Simulation summary

PET-OMat-S (machine-learned potential) run on rhombohedral Mo₂AlC in R3̄m, rhombohedral finished: minimum optical phonon frequency ω_min at the Γ point (imaginary modes negative) = 138.3 1/cm
mBJ run on rhombohedral MgCdO₂ in R3m, rhombohedral, (0001) plane strained biaxially by +1.2% finished: theoretical smallest direct gap = 2.429 eV
r2SCAN+rVV10 run on rhombohedral ScZn₃InO₆ in R3m, rhombohedral finished: formation energy per atom = -2.16 eV/atom
HSE06 run on CdZn4O5 in C2/m finished: mean distance d_avg of the 6 nearest atoms from the Cd site = 2.289 Å
r2SCAN run on Sc2BiSe in R-3m finished: cell volume per atom = 23.6 Å³ per atom
LDA run on Sc2InN3 in I4/mmm, +1.5% biaxial strain in the (001) plane finished: cell volume per atom = 11.6 Å³ per atom
r2SCAN run on hexagonal MgY₂B₆ in P6/mmm, hexagonal finished: formation energy per atom = -0.46 eV/atom
PBEsol run on hexagonal KSrCO₃F in P6̄m2, hexagonal, (0001) plane strained biaxially by -2% (remark: without LO-TO splitting) finished: maximum zone-center phonon frequency (no LO-TO splitting) = 1443 1/cm
PET-OMAD-S (machine-learned potential) run on tetragonal MgBeSn₂As₄ in I4̄, tetragonal finished: C44 = 34.30 GPa, polycrystalline Poisson's ratio ν (Hill average) = 0.295, polycrystalline P-wave velocity = 4.334 km/s, aggregate shear-wave velocity VS = 2.338 km/s, Debye temperature (elastic) = 267.3 K
HISS run on CdGeP₂ chalcopyrite, biaxially strained by -3% in the (110) plane, cell otherwise fixed finished: theoretical band gap Eg = 1.98 eV [experiment: unstrained CdGeP2 (I-42d): band gap = 1.8 eV]
HSE06 run on cubic Ca₃Al in Pm3̄m, cubic (remark: doubtful) finished: density of electronic states g(E) within roughly 0.2 eV on either side of the Fermi level = 0.915 states/eV per atom
LDA+SOC run on CaMgAsH in P4/nmm (remark: without LO-TO splitting) finished: maximum zone-center phonon frequency (no LO-TO splitting) = 916 1/cm